Computed values

* Ba2Cu2S5Zr (#12): HSE06+D3 ΔEf -1.71 eV per atom
* B4NiTm (#55), (211)-oriented surface: RPBE sulfur adsorption energy calculated with the RPBE functional -2.06 eV
* BiScSe3 (Pnma), neutral Se vacancy, Se-rich: DFT-r2SCAN defect formation enthalpy ΔHf 1.89 eV
* B2CdO6Ti (#148): DFT-r2SCAN volume 10.1 A^3/atom
* LaMoO4 (#15): r2SCAN+U (remark: without LO-TO splitting) maximum zone-center phonon frequency (no LO-TO splitting) 786 cm^-1
* ordered Ta0.25Nb0.75VO5 (#6): DFT-r2SCAN theoretical bandgap energy 2.38 eV
* CoCrGa2 (#225): DFT-r2SCAN ΔEf -0.11 eV per atom
* CdNb2O9Pb3 (#8), neutral vacancy on the oxygen sublattice (V_O), under oxygen-rich conditions: DFT-r2SCAN defect formation enthalpy ΔHf 3.37 eV
* HO48Pb24 (#6), without spin polarization: DFT-r2SCAN ΔEf -0.98 eV per atom
* Cu2GaAlSe4 (I-4): DFT-HSE06 ΔEf -0.72 eV per atom
* NdCo2Ga3 (Cmcm): DFT-r2SCAN crystal density 7.94 g/cm³, energy relative to the most stable decomposition products 43 meV per atom, DOS(EF) 0.31 per eV per atom
* Ga3N20O56Pt (#5), (111)-oriented surface: r2SCAN+rVV10 (remark: perhaps lowered by a distortion) surface formation energy 0.21 J m-2
* 211 MAX phase AlCV2, neutral vacancy on the aluminum sublattice (v_Al): DFT-r2SCAN change in total supercell magnetisation on introducing a vacancy 0.00 Bohr magnetons
* Bi8Br4MoS16Sb3 (#2): r2SCAN+rVV10 compression modulus 45 GPa
* BiLuO4 (#90): B3LYP theoretical lowest direct bandgap 2.42 eV, crystal density 9.54 g/cm³
* Rh4Ru (#166), (01-15)-oriented surface: DFT-r2SCAN surface formation energy 2.33 J m-2
* AgTe2Y (#113): r2SCAN+rVV10 volume 29.4 A^3/atom
* 2H-LiNbS2 (#194), neutral vacancy on the sulfur sublattice (V_S): DFT-r2SCAN change in total supercell magnetisation on introducing a vacancy 0.00 Bohr magnetons
* HSbZr (#187): HSE06 with spin-orbit coupling theoretical bandgap energy 0.00 eV
* hexagonal perovskite Ba5O15Ta4, (01-13)-oriented surface: DFT (LDA) surface formation energy 1.07 J m-2
* Gd2Ni3Si (P63/mmc), (10-10) surface: DFT-r2SCAN energy of hydrogen adsorption with the regularized-restored SCAN (r²SCAN) functional -1.11 eV, ΔE_ads(CH3) at the r²SCAN level -0.25 eV, atomic hydrogen adsorption energy minus CH3 adsorption energy from the r²SCAN meta-GGA -0.87 eV
* GaRhY (#62): DFT-r2SCAN shear modulus G 29 GPa, Young's modulus of elasticity 81 GPa
* AgBSe2 (#122): DFT-r2SCAN volume 19.1 A^3/atom
* SnW17Se36 (P-6m2): r2SCAN+rVV10 compression modulus 50 GPa
* Ag2Bi2Ca (#63): r2SCAN+rVV10 crystal density 8.98 g/cm³, energy relative to the most stable decomposition products 51 meV per atom, atomisation energy per atom 3.07 eV per atom, DOS(EF) 0.45 per eV per atom
* Nb2OsTi8 (#12): DFT-r2SCAN shear modulus G 46 GPa, Young's modulus of elasticity 123 GPa
* AlLa3O6 (#36), element: O: r2SCAN, initial state alone average oxygen 1s XPS binding energy (initial-state estimate) 525.89 eV, initial-state ΔEB of O 1s (max − min over sites) 0.26 eV
* AlCoFe14 (#160): DFT-r2SCAN magnetic moment per atom 2.38 μ_B/atom
* Ba2S2SiTe2 (#2): r2SCAN+rVV10 crystal density 4.55 g/cm³, atomisation energy per atom 4.48 eV per atom
* NiTa2O6 (P42/mnm): r2SCAN+rVV10 maximum local magnetic moment 1.65 Bohr magnetons, magnetization 0.00 T, magnetic energy difference ΔE = E_other − EFM (lowest-energy other order) -7 meV per magnetic atom [expt.: ordered moment = 1.93 μB (tri-rutile, for Ni, 2 K, neutron powder diffraction)]
* 2H-SeZn: DFT-r2SCAN magnetic moment per atom 0.00 μ_B/atom
* HfN2W (#187): DFT-r2SCAN crystal density 14.79 g/cm³, atomisation energy per atom 6.99 eV per atom, DOS(EF) 0.115 per eV per atom